MgRh6As4 (P-6m2): theory against experiment

Lattice constant a
- calculated, GGA-PBEsol: 7.248 Å
- lab: 7.271 Å (X-ray diffraction)

Volume
- calculated, GGA-PBE: 15.5 Å³/atom
- calculated, r²SCAN: 15.16 Å³/atom
- lab: 15.03 Å³/atom (diffraction)

Lattice constant c
- calculated, GGA-PBEsol: 3.612 Å
- lab: 3.612 Å (X-ray diffraction)